[PET-MAD-S 1.6+D3(BJ) (machine-learned potential)] HHgCl3 in P-1, No. 2, under 3 GPa: volume = 20.7 Å3/atom
[PBEsol] MgY3C in Pm-3m, +2% uniaxial strain along [110]: volume = 24.2 Å3/atom
[PBEsol] ZnMg3O4 in P4/nmm, No. 129, ε_biax = -0.75% in the (001) plane: volume = 9.4 Å3/atom
[PET-OMAD-S (machine-learned potential)] ScInCu2O4 in C2/m, No. 12: volume = 13.1 Å3/atom
[LDA] MoW2TaAs4 in Amm2, No. 38: volume = 15.9 Å3/atom
[r2SCAN-L] Cu2STe in P-4m2, No. 115, ε_biax = +0.8% in the (100) plane: volume = 21.1 Å3/atom
[HSE06] Na3Rb2CsP2 in R-3m, No. 166: volume = 36.4 Å3/atom
[HSE06] Cr2Ta2C3 in C2/m, +3% biaxial strain in the (010) plane: volume = 11.1 Å3/atom
[HSE06] SnHgCu2STe3 in Cm, No. 8, under 4.5 GPa: volume = 26.0 Å3/atom
[PBEsol] BiMgK in P4/nmm, No. 129, under 8 GPa: volume = 26.5 Å3/atom
[PET-OMAD-S+D3(BJ) (machine-learned potential)] CuGaTe2 in P-4m2: volume = 25.9 Å3/atom
[r2SCAN] SrAl2S4 in I422, +0.8% biaxial strain in the (110) plane: volume = 23.9 Å3/atom
[r2SCAN] Ca4GeP in P4/mmm, No. 123: volume = 28.4 Å3/atom
[r2SCAN] Li2SOH2 in Pmn21, No. 31: volume = 11.0 Å3/atom
[LDA] cobalt monosilicide in Pnma, No. 62, under uniaxial strain of +1% in the [010] direction: volume = 11.1 Å3/atom
[PBEsol] ZnMgSe2 in P-4m2, No. 115: volume = 24.2 Å3/atom
[PET-OMat-S (machine-learned potential)] Ir2VTaO8 in Immm, No. 71, ε_biax = -1% in the (001) plane: volume = 11.1 Å3/atom
[HSE12s] InZnLaEu in Imm2, No. 44: volume = 30.5 Å3/atom
[PBEsol] Nb2Ta2AsN3 in Pmm2, No. 25: volume = 12.2 Å3/atom
[HSE06] ZnInPTe in R3m: volume = 27.2 Å3/atom
[vdW-DF-cx] spinel cadmium indate: volume = 14.3 Å3/atom; vs experiment: volume 13.75 Å³/atom (diffraction)
[SOGGA11] MoHfSi2C4 in P3m1, No. 156, ε_biax = +2% in the (0001) plane: volume = 12.7 Å3/atom
[HSE12s] LuLaP2 in P4/mmm, No. 123: volume = 24.8 Å3/atom
[r2SCAN] KCoO2 in P4/nmm, +2% biaxial strain in the (001) plane (remark: not the ground state): volume = 14.7 Å3/atom; vs experiment: unstrained KCoO2 (P4/nmm): volume 14.36 Å³/atom (diffraction)
[MS2] Mo4ZrTa in F-43m, No. 216: volume = 17.5 Å3/atom
[rVV10] VSeCl in C2/m, No. 12: volume = 20.4 Å3/atom
[r2SCAN] Ni7Co in Cmmm, No. 65: volume = 10.6 Å3/atom
[SCAN+rVV10] orthorhombic silver selenide: volume = 19.5 Å3/atom; vs experiment: volume 19.80 Å³/atom (diffraction)
[PBEsol+D3(BJ)] NaCl2 in I4/mmm: volume = 23.6 Å3/atom
[optPBE-vdW] WTa5 in C2/m, No. 12: volume = 18.0 Å3/atom
[r2SCAN] VKBr5Cl in Imm2, No. 44: volume = 32.2 Å3/atom
[PBEsol] CsGeSb in P3m1, No. 156: volume = 34.9 Å3/atom